First-principles data

| formula | space group | system | theory | remark | result | measured |
|---|---|---|---|---|---|---|
| tetragonal Ga3Sc5 | I4/mcm | - | r2SCAN+rVV10 | - | volume per atom 21 Å³ per atom | - |
| tetragonal Cu2Ti3 | I4/mmm | - | r2SCAN+rVV10 | - | bulk modulus 137 GPa | - |
| orthorhombic CMn2 | Pnnm | - | r2SCAN | - | volume per atom 11 Å³ per atom | - |
| Er4Pd3Cu | Im-3m | - | r2SCAN | - | elastic shear modulus 37 GPa; tensile modulus 98 GPa | - |
| rhombohedral Co8VY3 (01-15) surface | R3m | - | r2SCAN | - | surface energy per unit area 1.8 J/m^2 | - |
| Cd4Te6O13Cl6 | P-1 | - | HSE06 | - | theoretical minimum direct energy gap 4.73 eV; theoretical E_gap with SO coupling 4.60 eV | - |
| RuSb3O7 | C2 | - | r2SCAN+rVV10 | - | crystallographic density Dx 6.57 g/cm³; E_compound − E_competing phases 199 meV per atom; cohesion energy 4.44 eV per atom | - |
| tetragonal CoPdZr4 | P4/mcc | - | r2SCAN | - | elastic shear modulus 22 GPa; tensile modulus 61 GPa | - |
| ErZnGe | P63/mmc | - | r2SCAN | 4f moments left out | magnetic moment 0.0 μ_B/atom | - |
| orthorhombic AgBHg2S4 | Pmn21 | - | r2SCAN | - | volume per atom 21 Å³ per atom | - |
| Y2CuGeBi | P63/mmc | (10-11) surface | r2SCAN | - | surface energy per unit area 1.1 J/m^2 | - |
| tetragonal Ga2LiZr (311) surface | P4/mmm | - | r2SCAN | - | surface energy per unit area 1.5 J/m^2 | - |
| orthorhombic Co2Ga3Nd | Cmcm | - | r2SCAN | 4f moments left out | magnetic moment 0.0 μ_B/atom | - |
| orthorhombic AgNbPd6 (001) surface | Cmmm | - | r2SCAN | - | ΔE_ads of undissociated H2 at the r²SCAN level -0.13 eV | - |
| γ-Ni31Si12 (0001) surface | - | NSP calculation | PBEsol | - | surface energy per unit area 2.3 J/m^2 | - |
| monoclinic BeMg32Rh31Si32 | Cm | NSP calculation | r2SCAN | - | crystallographic density Dx 5.52 g/cm³; cohesion energy 4.65 eV per atom; D(EF) 0.343 per eV per atom | - |
| orthorhombic C4Hf5N (105) surface | Immm | - | r2SCAN | - | surface energy per unit area 1.8 J/m^2 | - |
| triclinic FeMnO6Ti2 | P1 | - | r2SCAN | - | volume per atom 11 Å³ per atom | - |
| tetragonal CrHf7O32Zr8 | I-42m | - | PBE0 | - | theoretical band-gap energy 4.9 eV | - |
| orthorhombic Mg3SSe2 | Cmc21 | - | HSE06 | - | magnetic moment 0.0 μ_B/atom | - |
| L12 Pt3Sn | Pm-3m | - | r2SCAN | - | volume per atom 16 Å³ per atom | volume = 16.00 Å³/atom (diffraction) |
| tetragonal Au4Mg5Zn4 | I4/m | - | r2SCAN | - | elastic shear modulus 22 GPa; tensile modulus 62 GPa | - |
| monoclinic Au4GeMg5 (510) surface | C2/m | - | r2SCAN | - | workfunction 4.0 eV | - |
| monoclinic Ag2I6KPr | C2 | - | HSE06 | 4f levels left out | theoretical minimum direct energy gap 3.31 eV; theoretical E_gap with SO coupling 3.07 eV | - |
| monoclinic I4LiY | P2/c | - | an estimate of Ce³⁺'s light (r2SCAN+U ΔSCF and a learned potential's force constants, scaled to measurement) | - | estimated Eem (Ce³⁺, 5d→4f) 3.03 eV | - |
| triclinic InS3Si | P1 | - | HSE06 | - | theoretical band-gap energy 3.6 eV | - |
| monoclinic BaF8Pm2 | C2/m | - | r2SCAN+rVV10 | - | volume per atom 15 Å³ per atom | - |
| tetragonal Fe2P2Rb | I4/mmm | - | r2SCAN | - | maximum magnetic moment on an individual atom 2.63 μ_B; saturation magnetic polarisation Js 0.00 T; E(lowest non-FM order) − E(FM) -274 meV per magnetic atom | - |
| monoclinic CdGeO3 | C2/c | - | HSE06 | - | magnetic moment 0.0 μ_B/atom | - |
| monoclinic BaIn2P2 | P21/m | - | r2SCAN | - | volume per atom 28 Å³ per atom | volume = 26.92 Å³/atom (90 K, diffraction) |
| orthorhombic AsMgPSi (110) surface | I212121 | - | r2SCAN+rVV10 | - | surface energy per unit area 0.9 J/m^2 | - |
| orthorhombic AlFe2Th | Pmma | - | r2SCAN | - | crystallographic density Dx 8.47 g/cm³; E_compound − E_competing phases 0 meV per atom; cohesion energy 4.91 eV per atom; D(EF) 0.58 per eV per atom | - |